DFT results

Compound	Space group	System	Method	Remark	Result	observed
VNbO$_4$	Cmmm	ε_[001] = +1.5%, uniaxial	WC	-	net magnetization 0.33 μB/atom	-
GaInO$_3$	C2/m	-	DFT (PBE)	-	calculated band gap 1.36 eV	band gap = 3.3 eV (β-Ga2O3 type, approximate)
PbSnS2	-	sheet, -0.75% biaxial strain in its plane	DFT (PBE)	doubtful	E$_{vac}$ − E$_{VBM}$ 4.68 eV	-
Ni$_3$PtFe	I4mm	-	PET-OMat-S (machine-learned potential)	-	volume 12.1 Å3/atom	-
orthorhombic SiSe$_2$	-	-1.5% equibiaxial strain in (001)	CHGNet 0.3.0+D3(BJ) (machine-learned potential)	-	softest optical mode frequency at q = 0 (negative if unstable) 46.42 cm-1	-
NbWSi$_4$	I4$_1$/amd	-	DFT (r2SCAN)	-	D$_{calc}$ 7.704 g cm⁻³; average nearest-neighbour interatomic distance 2.649 angstrom; a-axis lattice constant 4.586 angstrom; cell parameter along the c axis 15.95 angstrom; mean Nb-site bond distance (CN = 10) 2.651 angstrom	-
CuAu-ordered Ga$_{0.5}$Al$_{0.5}$As	P$\bar{4}$m2	-0.5% equibiaxial strain in (001)	PET-OMAD-S (machine-learned potential)	-	total energy per atom referenced to zero strain 0.350 meV/atom; mean in-plane stress σ$_∥$ (positive = tensile) -0.493 GPa	-
CrTi$_3$ZrN$_5$	I4mm	-	hybrid DFT (HSE06)	-	largest atomic spin magnetic moment 2.453 Bohr magnetons	-
ZnRbCO$_3$F	P$\bar{6}$m2	-	DFT (LDA)	-	volume 12.6 Å3/atom	-
ilmenite SnMgO$_3$	-	-	PET-OMAD-S (machine-learned potential)	-	volume 11.3 Å3/atom	-
cubic perovskite ZrBaO$_3$	-	ε_[111] = +0.8%, uniaxial	rigid-ion Morse (force field)	-	volume 14.8 Å3/atom	unstrained ZrBaO3 (Pm-3m): volume = 14.73 Å³/atom (diffraction)
Nb$_4$CN$_3$	Pm$\bar{3}$m	-	SevenNet-l3i5 (machine-learned potential)	-	volume 11.1 Å3/atom	-
GeSiN$_2$O	Cc	-	HSE06@PBE	-	calculated direct band gap 5.419 eV	-
ordered SrHf$_{0.5}$Ti$_{0.5}$O$_3$	P4/mmm	ε_[100] = -3%, uniaxial	CHGNet 0.3.0+D3(BJ) (machine-learned potential)	-	volume 12.9 Å3/atom	-
Ga$_2$Cd$_3$O$_6$	R3m	ε_[11$\bar{2}$0] = +3%, uniaxial	DFT (PBEsol)	-	mean lateral strain ε$_{lat}$ -1.284 %	-
WZr$_2$C$_3$	I4/mmm	-	MACE-MPA-0 (machine-learned potential)	-	Hill-averaged shear modulus G$_H$ 200.3 GPa; isotropic Young's modulus in the Voigt–Reuss–Hill (VRH) scheme 495.9 GPa; elastic stiffness constant C$_{11}$ 571.8 GPa; elastic stiffness constant C$_{12}$ 215.2 GPa; elastic stiffness constant C$_{13}$ 153.0 GPa; elastic stiffness constant C$_{33}$ 653.9 GPa	-